Simulation summary

According to HSE06 hybrid DFT, LaBiS2I2 [Pmm2, No. 25] has a calculated lowest direct bandgap of 2.48 eV.

According to r²SCAN+rVV10, SnP2O4F5 [I4/m, No. 87] has a calculated lowest direct bandgap of 3.96 eV.

At the HSE06 hybrid DFT level, NbS2Cl2 [Cm, No. 8] shows a calculated lowest direct bandgap of 2.09 eV.

At the HSE06 hybrid DFT level, K2PdH4 [I4/mmm, No. 139] shows a calculated lowest direct bandgap of 3.92 eV.

According to r2SCAN meta-GGA, Li2ThMoN4 [I-42m, No. 121] has a calculated lowest direct bandgap of 2.18 eV.

According to r²SCAN+rVV10, LiLuNiSn [F-43m] has a calculated lowest direct bandgap of 1.03 eV.

According to HSE06 hybrid DFT, KSn2Br5 [I4/mcm] has a calculated lowest direct bandgap of 3.28 eV.

According to HSE06+D3, molybdenum ditelluride [R3m, No. 160] has a calculated lowest direct bandgap of 1.66 eV, a mass density of 8.43 g/cm3 and a signed distance to the hull of all other phases (positive above) of 8 meV per atom. Measurements on MoTe2 (P63/mmc) find a smallest direct gap of 1.06 eV (roughly, as the A exciton's energy, at an unstated temperature, by spectroscopic ellipsometry, on exfoliated multilayer flakes). Measurements on MoTe2 (hexagonal, P63/mmc) find a density of 7.7 g/cm³ (298 K).

According to r2SCAN meta-GGA, RbSc(SeO3)2 [P63mc, No. 186] has a calculated lowest direct bandgap of 4.73 eV. Measurements on RbSc(SeO3)2 (P63mc) find an optical gap of 4.9 eV (298 K, UV-vis diffuse reflectance).

At the HSE06 hybrid DFT level, Dy2MgO2Cl4 [P-4m2, No. 115] (remark: 4f levels left out) shows a calculated lowest direct bandgap of 5.91 eV.

According to HSE06 hybrid DFT, RbB2F7 [Cm, No. 8] has a calculated lowest direct bandgap of 10.20 eV.

According to HSE06 hybrid DFT, Mg3BN3 [P4/mmm] has a calculated lowest direct bandgap of 1.48 eV.